crystal, symmetry, system, theory, remark, result, measured
ZrMo2S8, C2/m, -, DFT (LDA), -, computed band gap 0.0 eV, -
ReSTe, F-43m, "+3% uniaxial strain along [110], other dimensions held", DFT-r2SCAN, doubtful: the gap is so narrow that the bands may be crossed or inverted, computed band gap 0.0 eV, -
Sc2Al2GaN5, R-3m, -, DFT-HSE06, -, formation energy per atom -1.3 eV/atom, -
InAu2Al2P5, C222_1, -, DFT-PBEsol, -, formation energy per atom -0.1 eV/atom, -
ZnPb3S3Se, R3m, -, DFT-r2SCAN, -, m_h* (harmonic average over directions) 0.204 m0, -
MgTaIr2, P4/mmm, -, DFT-PBEsol, doubtful, n at 589 nm 4.351; imaginary refractive index (589 nm) 2.613; imaginary refractive index (193 nm) 2.592, -
Pt3AgSi6, R-3m, -, BEEF-vdW, -, computed band gap 0.0 eV, -
Ta4Mo3, I4mm, -, DFT-r2SCAN, -, density of states within about 0.2 eV of the Fermi energy 0.815 states/eV per atom; total energy with respect to the C2/m structure 44.14 meV atom⁻¹, -
CrPd5Te, P4/mmm, pressurized to 16 GPa, DFT-r2SCAN, -, mean atomic volume 15 Å^3/atom, -
C26H8Br2F14N2O4, P-1, pressurized to 0.5 GPa, SevenNet-l3i5+D3(BJ) (machine-learned potential), -, mean atomic volume 11 Å^3/atom, "C26H8Br2F14N2O4 (P-1) at ambient pressure: volume = 11.57 Å³/atom (100 K, diffraction)"
PbBiTe3, P-31m, -, r²SCAN+D3(BJ), -, mean atomic volume 37 Å^3/atom, -
Mn2Au4Cu3, C2/m, -, PET-OMat-S (machine-learned potential), -, bulk modulus 126 GPa, -
Ta2FeSi2, P4/mbm, pressurized to 4 GPa, PET-OMat-S (machine-learned potential), -, mean atomic volume 14 Å^3/atom, -
RhCu2Al4, Cmmm, -1% (001) biaxial strain, DFT-r2SCAN, -, longest Cu–X distance (X = first-shell neighbor) 3.015 Å; lattice strain perpendicular to the (001) planes 0.826 %, -
NbMo3S8, Imm2, -, r²SCAN+D3(BJ)-ATM, -, density of states within about 0.4 eV of the Fermi energy 0.269 states/eV per atom, -
FePtP6, C2/m, -, DFT-PBEsol, -, formation energy per atom -0.6 eV/atom, -
H4MnO2Cl2, C2/m, -, mBJ, not the ground state; doubtful, m_h* (harmonic average over directions) 2.610 m0, -
La2Ni4InSi3, P-4m2, "under uniaxial strain of -4.5% in the [100] direction, other dimensions fixed", DFT-r2SCAN, -, density of states within about 0.2 eV of the Fermi energy 0.646 states/eV per atom; E_strained − E_unstrained 22.90 meV atom⁻¹; uniaxial normal stress (compression negative) -9.770 GPa, -
C4N5S3, P-1, pressurized to 4 GPa, HSE06+D3(BJ), -, mean atomic volume 12 Å^3/atom, "C4N5S3 (P-1) at ambient pressure: volume = 13.91 Å³/atom (293 K, diffraction)"
SrGaAlSe4, P4/nbm, -, DFT-PBEsol, -, mean atomic volume 26 Å^3/atom, -
Na2AgTlF6, R3, -3% (11-20) biaxial strain, DFT-HSE06, -, c lattice constant 15.11 Å; D_calc 5.219 g cm⁻³; average distance from each atom to its closest neighbor 2.202 Å; shortest center-to-vertex distance in the Na coordination polyhedron 2.232 Å; longest Na–X distance (X = first-shell neighbor) 2.425 Å; lattice strain perpendicular to the (11-20) planes 3.053 %, -
C2As2F12N2Te4, P21/c, at 1 GPa, HSE06+D3, -, mean atomic volume 18 Å^3/atom, -
yttrium pyrosilicate (Y2Si2O7), Fd-3m, "under uniaxial strain of +1% in the [110] direction, other dimensions fixed", DFT-PBEsol, doubtful, m_h* (harmonic average over directions) 1.466 m0, -
Sn4Si7C, Pm, +2% (010) biaxial strain, SCAN, -, density of states within about 0.4 eV of the Fermi energy 0.129 states/eV per atom, -